When tetragonal strontium molybdate is calculated with rev-vdW-DF2, the volume is 14.7 Å³ per atom. In the lab, it shows a volume of 14.64 Å³/atom (298 K, diffraction). We ran phonons alone in r2SCAN, at 300 K on Li2PdPtH2 [P4/mmm] and found that its mean free path of electrons at 300 K in r2SCAN is 31.1 nm. When SrAlB4 [P6/mmm] is calculated with r2SCAN, from the optical spectrum, the plasma energy of the free electrons is 4.75 eV. When HgZn2S3 [Cmc2_1] is calculated with G0W0 from r2SCAN, the least direct gap by G0W0 from r2SCAN is 2.39 eV and the excess of the least direct gap over the band gap by G0W0 from r2SCAN is 0.00 eV.